Computed values

With PET-OMAD-S (machine-learned potential), we obtain for a Va_Ba[0] center in cubic Al₂Ba [#227] (24-atom cell, Al-rich) a ΔE_f of 1.35 eV.
With PBE0, we obtain for a Va_C[0] center in trigonal C₂IY₃ [#164] (24-atom cell) (remark: doubtful) a net spin magnetisation per cell of 0.500 μB and a highest spin moment of any atom of 0.052 μB.
Calculations on a Va_Si[0] center in cubic FeMn₂Si [#225] (32-atom cell) with TPSS (remark: not the ground state) yield a density of states N(E) averaged over approximately E_F ± 0.4 eV of 0.941 states/eV per atom, a spin polarization P close to the Fermi level of 9.91 %, a net spin magnetisation per cell of 22.43 μB and a highest spin moment of any atom of 1.918 μB.
Calculations on the (1 0 0) surface plane of D023 Al₃Zr [#139] (4.0 Å film) with DFT-PBE yield an E_surf of 1.68 J m-2.
Calculations on a two-dimensional structure of rhombohedral PbSb₂Te₄ [#166] (1 layer) with DFT (LDA) yield a formation enthalpy of -0.14 eV/atom.
With DFT-PBEsol, we obtain for a two-dimensional structure of Sc₂Se₂Te a calculated largest gap near E_F of 0.509 eV and a calculated ε(lowest unoccupied) − ε(highest occupied) of 0.509 eV.
Calculations on the (001) surface of HfZrO4 [P21] (15.9 Å film) with DFT-PBE yield an ionisation energy of 4.31 eV.
Calculations on the (1 1 0) surface plane of tetragonal CaISbSr [#123] (6.6 Å film) with PBE+D4 yield an E_surf of 0.36 J m-2.
With DFT-r2SCAN, we obtain for a (110) film of Ni2ZnGa (about 8 Å thick) a density of states N(E) averaged over approximately E_F ± 0.2 eV of 0.507 states/eV per atom.
As measured, unstrained MoS2 (P63/mmc) has a = 3.162, c = 12.28 Å (powder XRD). With PBE+D3(BJ), we obtain for molybdenite (MoS₂) [#194] (under +2% of biaxial strain in the (0001) plane) an a of 3.211 angstrom and a lattice parameter c of 11.99 angstrom.
With DFT-PBE, we obtain for a (110) film of ScRu (about 9 Å thick, with Hf for the outermost Sc) a mean nearest-neighbor separation of 2.718 angstrom, a z_max − z_min of the atomic positions of 6.716 angstrom and a distance from a substituted site to the nearest host atom in the film of 2.688 angstrom.
Calculations on the (110) surface of LaMgSi [I41md] (7.7 Å film) with DFT (LDA) yield a workfunction of 3.58 eV.
With DFT (LDA), we obtain for a P_Se center in a sheet of NbSe₂ (under +0.5% of biaxial strain in its plane, 12.5% P) a density of states N(E) averaged over approximately E_F ± 0.4 eV of 0.482 states/eV per atom.
Calculations on a N_O center (site 2 of 2) in rhombohedral MgOSe [#146] (1 in 8) with LAK yield a net spin magnetisation per cell of 1 μB and a highest spin moment of any atom of 0.243 μB.
Calculations on rhombohedral Fe₃GaO₆ [#146] with PET-OMat-S (machine-learned potential) yield a Hill-averaged shear modulus G_H of 83.38 GPa, a polycrystalline Young's modulus (Hill) of 217.9 GPa, a highest phonon frequency at q = 0 for the cell used in the calculation of 627.7 cm-1, a ΔH_mix relative to Fe₂O₃ (R3̄c) and Ga₂O₃ (R3̄c) of -3.670 meV/atom, a ν (Hill average) of 0.307 and a polycrystalline longitudinal elastic wave velocity v_l of 7.522 km/s.
Calculations on MgCdSi2As4 [I-4] with DFT-PBEsol yield a direction-averaged hole mass m_h (harmonic mean) of 0.193 m₀, a Hill-averaged shear modulus G_H of 29.67 GPa, a polycrystalline Young's modulus (Hill) of 77.23 GPa, a highest phonon frequency at q = 0 for the cell used in the calculation of 385.2 cm-1, a ΔH_mix relative to MgSiAs₂ (I4̄2d) and CdSiAs₂ (I4̄2d) of -1.176 meV/atom and a ν (Hill average) of 0.301.
Calculations on monoclinic Al₃GaSb₄ [#6] with DFT-r2SCAN yield a V/N of 29.4 Å^3/atom.
With r²SCAN+rVV10, we obtain for rhombohedral Ba₄CdHgSn₂ [#166] (remark: without LO-TO splitting) a maximum zone-center phonon frequency (no LO-TO splitting) of 98 cm-1.
Calculations on the (110) surface of Heusler Ni2MnSn [Fm-3m] (6.3 Å film) with DFT-r2SCAN yield a workfunction of 4.58 eV.
Calculations on the (1 1 0) surface plane of cubic Ra [#229] (17.9 Å film) with DFT-r2SCAN yield a workfunction of 2.32 eV.
Calculations on L12 Co₃Ti with DFT-PBEsol yield a formation enthalpy of -0.26 eV/atom.
With DFT (LDA), we obtain for Cd4Se2STe [Pmm2] a ΔH_mix relative to Cd₄S₃Te (Pmm2) and Cd₄Se₃Te (Pmm2) of -0.228 meV/atom.
With DFT-PBE, we obtain for the (0001) surface plane of hexagonal AgLi₂P [#194] (11.5 Å film) a density of states N(E) averaged over approximately E_F ± 0.2 eV of 0.069 states/eV per atom.
Experimentally, undoped F2Mg (P42/mnm) has a band gap of 12.4 eV (reflectance). Calculations on a Va_F[0] center in rutile F₂Mg (24-atom cell) with PBE0@PBE yield a calculated largest gap near E_F of 6.165 eV, a calculated ε(lowest unoccupied) − ε(highest occupied) of 2.144 eV, a net spin magnetisation per cell of 1 μB and a highest spin moment of any atom of 0.037 μB.